When tetragonal LiHS (space group P4122) is calculated with r2SCAN meta-GGA, the formation enthalpy is -0.87 eV per atom. Experimentally, LiHS (phase not stated) has a formation enthalpy of -60.1 kcal/mol (298 K).
When rhombohedral CrWCl6 (space group R3) is calculated with r2SCAN+U, the formation enthalpy is -1.24 eV per atom.
We ran DFT (PBE) on hexagonal CrTa3Se6 (space group P6322) and found that its formation enthalpy is -0.76 eV per atom.
When orthorhombic MoPO4 (space group Cmcm) is calculated with HSE06 hybrid DFT, the formation enthalpy is -2.08 eV per atom.
When rhombohedral Y2Cu3Be4 (space group R-3m) is calculated with DFT (PBE), the formation enthalpy is -0.11 eV per atom.
We ran r2SCAN+U on orthorhombic LiFeF4 (space group Cmmm) and found that its formation enthalpy is -2.81 eV per atom.
We ran r2SCAN+rVV10 on tetragonal Ti2Pt2BeSi (space group P4mm) (without spin polarization) and found that its formation enthalpy is -0.67 eV per atom.
We ran r2SCAN+rVV10 on rhombohedral NaCu4Sb2 (space group R-3m) and found that its formation enthalpy is -0.11 eV per atom.
When trigonal K2PtF6 (space group P-3m1) is calculated with DFT (PBE), the formation enthalpy is -2.16 eV per atom. Experiment gives it a formation enthalpy of -2055 kJ/mol (at 298 K, by solution calorimetry).
We ran r2SCAN meta-GGA on rhombohedral Li3U4O12 (space group R3) and found that its formation enthalpy is -3.19 eV per atom.
We ran r2SCAN+U on trigonal FeTiO3 (space group P-31c) and found that its formation enthalpy is -2.53 eV per atom. Measurements on FeTiO3 (R-3) find a formation enthalpy of -1235.5 kJ/mol (298 K).
When Ti2FeCu2 (space group I4/mmm) is calculated with DFT (PBEsol), the formation enthalpy is -0.22 eV per atom.
When orthorhombic Ba3GeCl2 (space group Fddd) (without spin polarization) is calculated with HSEsol, the formation enthalpy is -1.67 eV per atom.
We ran r2SCAN meta-GGA on monoclinic BaLaScO4 (space group P21) and found that its formation enthalpy is -3.52 eV per atom.
We ran r2SCANh on monoclinic MnSbF8 (space group C2) and found that its formation enthalpy is -2.56 eV per atom.
When Sc2ZnGa (space group P4/mmm) is calculated with r2SCAN meta-GGA, the formation enthalpy is -0.55 eV per atom.